At the DFT (r2SCAN) level, Rh2PrSi2 (I4/mmm) shows an electrical resistivity due to phonon scattering at 300 K along the least resistive direction of 16.14 μΩ cm, a maximum-to-minimum directional resistivity ratio of 1.98, a phonon contribution to the resistivity at 77 K (Ziman formula, r2SCAN meta-GGA) of 2.95 μΩ cm, a phonon-limited temperature coefficient of resistivity α (r2SCAN, 300 K) of 0.387 % per K, a τ_Drude (300 K, r2SCAN) of 11.3 fs and an intraband plasma energy at the r2SCAN level of 4.24 eV.

According to DFT (PBEsol), SnMgLa (I4/mmm) has an electrical resistivity due to phonon scattering at 300 K along the least resistive direction of 52.96 μΩ cm, a maximum-to-minimum directional resistivity ratio of 1.71, a resistivity due to phonon scattering at 77 K, calculated with Ziman's formula of 11.59 μΩ cm, a temperature coefficient of the phonon-limited resistivity at 300 K of 0.35 % per K, a τ_Drude(300 K) of 12.2 fs and a PBEsol plasma energy of 2.56 eV.

At the DFT (PBEsol) level, Sr2Pt2Al (Immm) shows an electrical resistivity due to phonon scattering at 300 K along the least resistive direction of 11.64 μΩ cm, a maximum-to-minimum directional resistivity ratio of 4.31, a resistivity due to phonon scattering at 77 K, calculated with Ziman's formula of 3.70 μΩ cm, a temperature coefficient of the phonon-limited resistivity at 300 K of 0.354 % per K, a τ_Drude(300 K) of 15.2 fs and a PBEsol plasma energy of 4.00 eV.

At the DFT (PBEsol) level, Ag2Mg (Cmcm) shows an electrical resistivity due to phonon scattering at 300 K along the least resistive direction of 3.00 μΩ cm, a maximum-to-minimum directional resistivity ratio of 1.37 and a 300 K nanowire resistivity for a square cross section 8 nm on a side of 13.0 μΩ cm.

According to DFT (PBEsol), Pd2LuLi (P4/mmm) has an electrical resistivity due to phonon scattering at 300 K along the least resistive direction of 7.74 μΩ cm, a maximum-to-minimum directional resistivity ratio of 1.69, a resistivity due to phonon scattering at 77 K, calculated with Ziman's formula of 1.96 μΩ cm, a temperature coefficient of the phonon-limited resistivity at 300 K of 0.36 % per K, a τ_Drude(300 K) of 28.3 fs and a PBEsol plasma energy of 4.03 eV.

At the DFT (PBEsol) level, AuLuSi (P-6m2) shows an electrical resistivity due to phonon scattering at 300 K along the least resistive direction of 48.01 μΩ cm, a maximum-to-minimum directional resistivity ratio of 3.26, a resistivity due to phonon scattering at 77 K, calculated with Ziman's formula of 13.15 μΩ cm, a temperature coefficient of the phonon-limited resistivity at 300 K of 0.35 % per K, a τ_Drude(300 K) of 16.2 fs and a PBEsol plasma energy of 2.20 eV.

At the DFT (PBEsol) level, Li2MgIrSi (R3m) shows an electrical resistivity due to phonon scattering at 300 K along the least resistive direction of 7.52 μΩ cm, a maximum-to-minimum directional resistivity ratio of 15.91, a resistivity due to phonon scattering at 77 K, calculated with Ziman's formula of 1.53 μΩ cm, a temperature coefficient of the phonon-limited resistivity at 300 K of 0.39 % per K, a τ_Drude(300 K) of 19.6 fs and a PBEsol plasma energy of 4.78 eV.

At the DFT (PBEsol) level, AlLa2Si (Amm2) shows an electrical resistivity due to phonon scattering at 300 K along the least resistive direction of 51.51 μΩ cm, a maximum-to-minimum directional resistivity ratio of 2.15, a resistivity due to phonon scattering at 77 K, calculated with Ziman's formula of 14.22 μΩ cm, a temperature coefficient of the phonon-limited resistivity at 300 K of 0.35 % per K, a τ_Drude(300 K) of 7.1 fs and a PBEsol plasma energy of 3.05 eV.

According to DFT (PBEsol), MgPd2Cd (P4/mmm) has an electrical resistivity due to phonon scattering at 300 K along the least resistive direction of 3.58 μΩ cm, a maximum-to-minimum directional resistivity ratio of 1.80, a resistivity due to phonon scattering at 77 K, calculated with Ziman's formula of 0.95 μΩ cm, a τ_Drude(300 K) of 30.4 fs, a PBEsol plasma energy of 5.62 eV and a 300 K nanowire resistivity for a square cross section 8 nm on a side of 14.2 μΩ cm.

At the DFT (PBEsol) level, AlIr2Sc (Fm-3m) shows an electrical resistivity due to phonon scattering at 300 K along the least resistive direction of 6.94 μΩ cm, a maximum-to-minimum directional resistivity ratio of 1.00, a resistivity due to phonon scattering at 77 K, calculated with Ziman's formula of 0.97 μΩ cm, a temperature coefficient of the phonon-limited resistivity at 300 K of 0.39 % per K, a τ_Drude(300 K) of 227.6 fs and a PBEsol plasma energy of 1.76 eV.

According to DFT (r2SCAN), GaCu2Sr (R-3m) has an electrical resistivity due to phonon scattering at 300 K along the least resistive direction of 9.99 μΩ cm, a maximum-to-minimum directional resistivity ratio of 9.97, a phonon contribution to the resistivity at 77 K (Ziman formula, r2SCAN meta-GGA) of 2.92 μΩ cm, a phonon-limited temperature coefficient of resistivity α (r2SCAN, 300 K) of 0.346 % per K, a τ_Drude (300 K, r2SCAN) of 10.0 fs and an intraband plasma energy at the r2SCAN level of 5.84 eV.

According to DFT (PBEsol), ZrHf2N (P6_3/mmc) has an electrical resistivity due to phonon scattering at 300 K along the least resistive direction of 104.10 μΩ cm, a maximum-to-minimum directional resistivity ratio of 2.98, a resistivity due to phonon scattering at 77 K, calculated with Ziman's formula of 29.54 μΩ cm, a temperature coefficient of the phonon-limited resistivity at 300 K of 0.347 % per K, a τ_Drude(300 K) of 2.6 fs and a PBEsol plasma energy of 3.78 eV.

According to DFT (PBEsol), niobium monophosphide (NbP) (P-6m2) has an electrical resistivity due to phonon scattering at 300 K along the least resistive direction of 16.23 μΩ cm and a maximum-to-minimum directional resistivity ratio of 1.99.

According to DFT (r2SCAN), Nb2BaKO6 (P4/mmm) has an electrical resistivity due to phonon scattering at 300 K along the least resistive direction of 19.85 μΩ cm, a maximum-to-minimum directional resistivity ratio of 1.11, a phonon contribution to the resistivity at 77 K (Ziman formula, r2SCAN meta-GGA) of 1.01 μΩ cm, a phonon-limited temperature coefficient of resistivity α (r2SCAN, 300 K) of 0.486 % per K, a τ_Drude (300 K, r2SCAN) of 17.3 fs and an intraband plasma energy at the r2SCAN level of 3.71 eV.

According to DFT (r2SCAN), HfCo2Si2 (I4/mmm) has an electrical resistivity due to phonon scattering at 300 K along the least resistive direction of 7.59 μΩ cm, a maximum-to-minimum directional resistivity ratio of 2.41, a phonon contribution to the resistivity at 77 K (Ziman formula, r2SCAN meta-GGA) of 1.72 μΩ cm, a phonon-limited temperature coefficient of resistivity α (r2SCAN, 300 K) of 0.387 % per K, a τ_Drude (300 K, r2SCAN) of 19.1 fs and an intraband plasma energy at the r2SCAN level of 4.53 eV.

According to DFT (PBEsol), YInAl2 (P4/mmm) has an electrical resistivity due to phonon scattering at 300 K along the least resistive direction of 9.03 μΩ cm, a maximum-to-minimum directional resistivity ratio of 1.24, a resistivity due to phonon scattering at 77 K, calculated with Ziman's formula of 1.44 μΩ cm, a temperature coefficient of the phonon-limited resistivity at 300 K of 0.37 % per K, a τ_Drude(300 K) of 13.5 fs and a PBEsol plasma energy of 5.93 eV.

According to DFT (PBEsol), HgTh2 (I4/mcm) has an electrical resistivity due to phonon scattering at 300 K along the least resistive direction of 27.79 μΩ cm, a maximum-to-minimum directional resistivity ratio of 1.83, a resistivity due to phonon scattering at 77 K, calculated with Ziman's formula of 9.07 μΩ cm, a temperature coefficient of the phonon-limited resistivity at 300 K of 0.34 % per K, a τ_Drude(300 K) of 7.7 fs and a PBEsol plasma energy of 3.99 eV.

According to DFT (PBEsol), tetragonal lanthanum carbide (I4/mmm) has an electrical resistivity due to phonon scattering at 300 K along the least resistive direction of 10.96 μΩ cm, a maximum-to-minimum directional resistivity ratio of 1.64, a resistivity due to phonon scattering at 77 K, calculated with Ziman's formula of 1.90 μΩ cm, a temperature coefficient of the phonon-limited resistivity at 300 K of 0.396 % per K, a τ_Drude(300 K) of 9.8 fs and a PBEsol plasma energy of 5.79 eV.

At the DFT (PBEsol) level, RuLaGe3 (I4mm) shows an electrical resistivity due to phonon scattering at 300 K along the least resistive direction of 18.16 μΩ cm, a maximum-to-minimum directional resistivity ratio of 1.71, a resistivity due to phonon scattering at 77 K, calculated with Ziman's formula of 4.18 μΩ cm, a temperature coefficient of the phonon-limited resistivity at 300 K of 0.36 % per K, a τ_Drude(300 K) of 12.5 fs and a PBEsol plasma energy of 3.95 eV.

According to DFT (PBEsol), Y2CI (P6_3/mmc) has an electrical resistivity due to phonon scattering at 300 K along the least resistive direction of 33.73 μΩ cm, a maximum-to-minimum directional resistivity ratio of 3.17, a resistivity due to phonon scattering at 77 K, calculated with Ziman's formula of 5.25 μΩ cm, a temperature coefficient of the phonon-limited resistivity at 300 K of 0.40 % per K, a τ_Drude(300 K) of 12.5 fs and a PBEsol plasma energy of 3.00 eV.

According to DFT (PBEsol), PtSrSi3 (I4mm) has an electrical resistivity due to phonon scattering at 300 K along the least resistive direction of 18.64 μΩ cm, a maximum-to-minimum directional resistivity ratio of 1.49, a resistivity due to phonon scattering at 77 K, calculated with Ziman's formula of 2.43 μΩ cm, a temperature coefficient of the phonon-limited resistivity at 300 K of 0.39 % per K, a τ_Drude(300 K) of 10.5 fs and a PBEsol plasma energy of 4.72 eV.

According to DFT (PBEsol), CeLaSi4 (P6/mmm) has an electrical resistivity due to phonon scattering at 300 K along the least resistive direction of 23.52 μΩ cm, a maximum-to-minimum directional resistivity ratio of 2.04, a resistivity due to phonon scattering at 77 K, calculated with Ziman's formula of 3.68 μΩ cm, a temperature coefficient of the phonon-limited resistivity at 300 K of 0.39 % per K, a τ_Drude(300 K) of 11.0 fs and a PBEsol plasma energy of 3.96 eV.

According to DFT (PBEsol), NaCa3N (P63/mmc) has an electrical resistivity due to phonon scattering at 300 K along the least resistive direction of 8.94 μΩ cm, a maximum-to-minimum directional resistivity ratio of 2.33, a resistivity due to phonon scattering at 77 K, calculated with Ziman's formula of 2.32 μΩ cm, a temperature coefficient of the phonon-limited resistivity at 300 K of 0.37 % per K, a τ_Drude(300 K) of 30.5 fs and a PBEsol plasma energy of 3.34 eV.

At the DFT (r2SCAN) level, PdLi4H4 (I4/mmm) shows an electrical resistivity due to phonon scattering at 300 K along the least resistive direction of 13.46 μΩ cm, a maximum-to-minimum directional resistivity ratio of 448.25, a phonon contribution to the resistivity at 77 K (Ziman formula, r2SCAN meta-GGA) of 1.31 μΩ cm, a phonon-limited temperature coefficient of resistivity α (r2SCAN, 300 K) of 0.599 % per K, a τ_Drude (300 K, r2SCAN) of 51.1 fs and an intraband plasma energy at the r2SCAN level of 2.18 eV.

According to DFT (PBEsol), CdPd3Ca2 (R-3m) has an electrical resistivity due to phonon scattering at 300 K along the least resistive direction of 7.34 μΩ cm, a maximum-to-minimum directional resistivity ratio of 1.72, a resistivity due to phonon scattering at 77 K, calculated with Ziman's formula of 1.96 μΩ cm, a temperature coefficient of the phonon-limited resistivity at 300 K of 0.349 % per K, a τ_Drude(300 K) of 26.6 fs and a PBEsol plasma energy of 4.26 eV.

According to DFT (PBEsol), ThBiPo (I4/mmm) has an electrical resistivity due to phonon scattering at 300 K along the least resistive direction of 23.77 μΩ cm, a maximum-to-minimum directional resistivity ratio of 6.34, a resistivity due to phonon scattering at 77 K, calculated with Ziman's formula of 7.25 μΩ cm, a temperature coefficient of the phonon-limited resistivity at 300 K of 0.34 % per K, a τ_Drude(300 K) of 12.9 fs and a PBEsol plasma energy of 3.39 eV.

At the DFT (PBEsol) level, InPt2As (P-6m2) shows an electrical resistivity due to phonon scattering at 300 K along the least resistive direction of 14.64 μΩ cm, a maximum-to-minimum directional resistivity ratio of 2.86, a resistivity due to phonon scattering at 77 K, calculated with Ziman's formula of 3.99 μΩ cm, a temperature coefficient of the phonon-limited resistivity at 300 K of 0.34 % per K, a τ_Drude(300 K) of 7.4 fs and a PBEsol plasma energy of 5.93 eV.

At the DFT (PBEsol) level, rock-salt hafnium mononitride (Fm-3m) shows an electrical resistivity due to phonon scattering at 300 K along the least resistive direction of 11.00 μΩ cm, a maximum-to-minimum directional resistivity ratio of 1.00, a resistivity due to phonon scattering at 77 K, calculated with Ziman's formula of 1.39 μΩ cm, a temperature coefficient of the phonon-limited resistivity at 300 K of 0.42 % per K, a τ_Drude(300 K) of 5.1 fs and a PBEsol plasma energy of 9.32 eV. In experiments on HfN (Fm-3m), the plasma energy is 8.09 eV (film, 295 K, Drude-Lorentz fit to published optical spectra).

According to DFT (r2SCAN), low-temperature Ir2LaSi2 has an electrical resistivity due to phonon scattering at 300 K along the least resistive direction of 8.98 μΩ cm, a maximum-to-minimum directional resistivity ratio of 2.80, a phonon contribution to the resistivity at 77 K (Ziman formula, r2SCAN meta-GGA) of 2.26 μΩ cm, a phonon-limited temperature coefficient of resistivity α (r2SCAN, 300 K) of 0.38 % per K, a τ_Drude (300 K, r2SCAN) of 18.3 fs and an intraband plasma energy at the r2SCAN level of 4.13 eV.

At the DFT (PBEsol) level, Ga2Yb (P6_3/mmc) shows an electrical resistivity due to phonon scattering at 300 K along the least resistive direction of 14.27 μΩ cm, a maximum-to-minimum directional resistivity ratio of 2.80, a resistivity due to phonon scattering at 77 K, calculated with Ziman's formula of 3.18 μΩ cm, a temperature coefficient of the phonon-limited resistivity at 300 K of 0.355 % per K, a τ_Drude(300 K) of 48.4 fs and a PBEsol plasma energy of 2.36 eV.

At the DFT (PBEsol) level, PtMg (P4/mmm) shows an electrical resistivity due to phonon scattering at 300 K along the least resistive direction of 2.11 μΩ cm, a maximum-to-minimum directional resistivity ratio of 1.39 and a 300 K nanowire resistivity for a square cross section 8 nm on a side of 11.2 μΩ cm.

According to DFT (r2SCAN), BaPdSb (P63/mmc) has an electrical resistivity due to phonon scattering at 300 K along the least resistive direction of 22.32 μΩ cm, a maximum-to-minimum directional resistivity ratio of 28.46, a phonon contribution to the resistivity at 77 K (Ziman formula, r2SCAN meta-GGA) of 7.16 μΩ cm, a phonon-limited temperature coefficient of resistivity α (r2SCAN, 300 K) of 0.34 % per K, a τ_Drude (300 K, r2SCAN) of 8.8 fs and an intraband plasma energy at the r2SCAN level of 4.11 eV.